Computed values

Formula & Symmetry & Case & measured & Theory & Calculated band gap [eV] \\
\hline
LaCuOSe & P4/nmm & on the lattice of LaCuOTe & unstrained LaCuOSe (P4/nmm): band gap = 2.8 eV (powder, diffuse reflectance absorption edge) & HSE06 & 2.11 \\